{"compound": "MoCo₂", "space_group": "P6₃/mmc", "system": "(101̄0) slab, film 8.0 angstroms in thickness", "method": "hybrid DFT (HSE06)", "total magnetic moment per atom [Bohr magnetons per atom]": 1.3}
{"compound": "MgSc₂Si₂", "space_group": "P4/mbm", "system": "Mn-for-Sc substitution, substitution level 1/12", "method": "PBEsol+DMFT", "largest paramagnetic-state d-shell local moment at long times [μ_B]": 3.468, "max. instantaneous d moment [μ_B]": 3.629}
{"compound": "Ni3In", "space_group": "P63/mmc", "system": "Au substituting for Ni, 1 in 18", "method": "MS1", "remark": "doubtful: it includes the strain energy of another functional's geometry", "substitution energy E_sub [eV]": 0.1}
{"compound": "Pb₄Hf₂Ti₂SeO₁₁", "space_group": "P1", "system": "distant dopant pair", "method": "r²SCAN+rVV10", "remark": "doubtful: it includes the strain energy of another functional's geometry", "binding energy Eb of the defect pair (negative for attraction) [eV]": 0.432}
{"compound": "HgGa₄As₄Se", "space_group": "R3m", "system": "Br-for-Se substitution, substitution level 1/4", "method": "hybrid DFT (HSE06)", "computed largest energy gap near the Fermi level [eV]": 0.854, "computed electronic gap between occupied and empty levels [eV]": 0.000}
{"compound": "Cd3Zn2SeTe4", "space_group": "R3m", "method": "OFR2", "computed direct band gap [eV]": 0.653}
{"compound": "Sc2Pt5Ge", "space_group": "Pbam", "system": "Hf substituting for Sc, 1 in 8", "method": "r²SCAN+D3(BJ)", "substitution energy E_sub [eV]": 0.8}
{"compound": "15R-SiC", "space_group": "R3m", "system": "Ir substituting for Si (site 2 of 5), 1 in 20", "method": "OFR2", "remark": "doubtful: it includes the strain energy of another functional's geometry", "substitution energy E_sub [eV]": 4.4}
{"compound": "Ba₂SrTaO₆", "space_group": "C2/m", "system": "(010) slab, film 12.1 angstroms in thickness", "method": "DFT (r2SCAN)", "average nearest-neighbor distance [Å]": 2.160, "height difference between the highest and lowest nuclei in the film [Å]": 11.28, "minimum nearest-neighbour distance [Å]": 1.885}
{"compound": "Ti₄GaC₂Se", "space_group": "P6̄m2", "method": "DFT-PBEsol", "average DOS within approximately ±0.2 eV of the Fermi level [states/eV per atom]": 0.265, "Voigt–Reuss–Hill shear modulus [GPa]": 124.3, "Young's modulus E in the Hill approximation [GPa]": 296.0, "elastic modulus C11 [GPa]": 328.3, "elastic modulus C12 [GPa]": 74.56, "elastic modulus C13 [GPa]": 82.68}
{"compound": "V₄Ru₈GaSi₃", "space_group": "Pmmm", "method": "DFT (r2SCAN)", "crystal density [g/cm³]": 9.313, "average nearest-neighbor distance [Å]": 2.549, "a-axis length [Å]": 5.918, "unit-cell parameter b [Å]": 5.920, "cell length c [Å]": 5.935, "mean Ga–neighbor distance (8 nearest neighbors) [Å]": 2.563}
{"compound": "chalcopyrite MgSiAs₂", "method": "sX-LDA", "computed largest energy gap near the Fermi level [eV]": 1.538, "computed electronic gap between occupied and empty levels [eV]": 1.538, "measured": "optical gap = 1.83 eV (at an unstated temperature)"}
{"compound": "MgLa2Zn", "space_group": "Fm-3m", "system": "neutral Mg vacancy, 32-atom cell, from the pure elements", "method": "DFT (r2SCAN)", "ΔEf [eV]": 0.5}
{"compound": "ordered BaIn₀.₅Ga₃.₅", "space_group": "P4̄m2", "method": "MS-PBEl", "average DOS within approximately ±0.4 eV of the Fermi level [states/eV per atom]": 0.289}
{"compound": "Y₅NiAu₄", "space_group": "P4/mmm", "method": "DFT-PBEsol", "lowest q = 0 optical phonon frequency ν_opt (minus sign if imaginary) [cm-1]": 29.38}
{"compound": "Ti₂Co₃Si", "space_group": "P6₃/mmc", "system": "(101̄0) slab, film 12.4 angstroms in thickness", "method": "r²SCAN+rVV10", "remark": "doubtful: it includes the strain energy of another functional's geometry", "surface energy σ [J m-2]": 3.2}
{"compound": "Mo₃Al₈", "space_group": "C2/m", "system": "(100) slab, film 4.5 angstroms in thickness", "method": "hybrid DFT (HSE06)", "average DOS within approximately ±0.2 eV of the Fermi level [states/eV per atom]": 0.445}
{"compound": "Ca₃Cu₂Ga₉", "space_group": "C2/m", "system": "neutral Ga vacancy (6-fold site), simulation box of 28 atoms", "method": "SOGGA", "average DOS within approximately ±0.4 eV of the Fermi level [states/eV per atom]": 0.309}
{"compound": "Li₃CuCl₄", "space_group": "R3m", "system": "(112̄0) slab, film 3.8 angstroms in thickness", "method": "HLE16", "conduction band minimum below the vacuum level [eV]": 2.8}
{"compound": "Ba₃Mg₂Cu₂Sb₄", "space_group": "P3̄m1", "method": "DSH", "computed largest energy gap near the Fermi level [eV]": 0.790, "computed electronic gap between occupied and empty levels [eV]": 0.790}
{"compound": "Sc₂Co₃RhSn₂", "space_group": "Fmmm", "method": "DFT-PBEsol", "average DOS within approximately ±0.4 eV of the Fermi level [states/eV per atom]": 0.595, "spin polarisation of the electronic states near the Fermi level [%]": 11.01, "Voigt–Reuss–Hill shear modulus [GPa]": 59.26, "Young's modulus E in the Hill approximation [GPa]": 157.4, "maximum zone-centre vibrational frequency of the computational cell [cm-1]": 279.2, "maximum site-projected spin moment [μ_B]": 0.602}
{"compound": "Cu3AsS4", "space_group": "P-43m", "system": "Bi substituting for As, 1 in 4", "method": "DFT-PBEsol", "substitution energy E_sub [eV]": -0.1}
{"compound": "Al5In3Sb4As4", "space_group": "Cm", "method": "DFT (r2SCAN)", "formation energy from the elements [eV per atom]": -0.2}
{"compound": "ZrTa₃C₄", "space_group": "Pmmm", "system": "neutral Ta vacancy (site 1 of 2), pure-element reservoirs, 32-atom supercell", "method": "rev-vdW-DF2", "remark": "doubtful: it includes the strain energy of another functional's geometry", "ΔEf [eV]": 5.0}
{"compound": "Li4CuCl5", "space_group": "R3m", "system": "neutral Cl vacancy (site 4 of 5), 40-atom cell", "method": "DFT (LDA)", "computed electronic gap between occupied and empty levels [eV]": 0.232}
{"compound": "Ni2In-type Zr₂Al", "method": "DFT (LDA)", "cell volume per atom [Å3/atom]": 19}
{"compound": "Ba₂MgPtO₆", "space_group": "Fm3̄m", "system": "neutral Ba vacancy, simulation box of 30 atoms", "method": "DFT (r2SCAN)", "average DOS within approximately ±0.4 eV of the Fermi level [states/eV per atom]": 0.708}
{"compound": "Hf₅Ti₂C₃N₄", "space_group": "R3m", "method": "optB88-vdW", "remark": "doubtful: it includes the strain energy of another functional's geometry", "formation energy from the elements [eV per atom]": -1.7}
{"compound": "Pt₂PdIn₄", "system": "(101̄1) thin film, roughly 7 angstroms thick, using the ordered phase's crystallographic axes, outermost indium atoms replaced by aluminum", "method": "DFT-PBEsol", "workfunction [eV]": 4.5}
{"compound": "ordered Sn₀.₁₂₅Ge₀.₈₇₅", "space_group": "R3", "system": "In-for-Ge substitution (site 1 of 3), substitution level 1/28", "method": "DFT-PBEsol", "substitution energy E_sub [eV]": 0.3}
{"compound": "B₃P₂As", "space_group": "P3m1", "system": "neutral B vacancy (next to 1 As and 3 P), pure-element reservoirs, 24-atom supercell", "method": "N12", "ΔEf [eV]": 3.4}
{"compound": "NbWAlC", "space_group": "P3̄m1", "system": "Ge-for-Al substitution, substitution level 1/8", "method": "PET-OMat-S (machine-learned potential)", "substitution energy E_sub [eV]": 0.3}